First-principles data

InNbP2I2 (space group P2/m); PBE+D3(BJ) (remark: doubtful); average DOS within approximately ±0.2 eV of the Fermi level: 0.533 states/eV per atom
W₆Ti (space group Fmmm, no. 69); PET-OMAD-S (machine-learned potential); modulus of rigidity (Hill average): 96.61 GPa; Young's modulus (Voigt–Reuss–Hill average): 257.6 GPa; VRH Poisson's ratio: 0.333; polycrystalline longitudinal elastic wave velocity vl: 4.711 km/s; transverse sound velocity vt of the polycrystalline aggregate: 2.357 km/s; Debye temperature from elastic constants: 314.4 K
beta-silicon nitride, P63 before optimization; DFT (r2SCAN) (remark: without LO-TO splitting); highest optical phonon frequency at Γ: 1069 cm-1; vs observed: highest zone-centre phonon = 1047 cm⁻¹ (Raman)
A-type Y2O3 (space group P-3m1); DFT-PBE; a-axis lattice constant: 3.668 Å; c: 5.897 Å; density: 5.457 g/cm³; average nearest-neighbor distance: 2.279 Å; d_min(Y–first shell): 2.204 Å; longest Y bond length in the first coordination shell: 2.580 Å; vs observed: Y2O3 (Ia-3): density = 5.05 g/cm³ (293 K)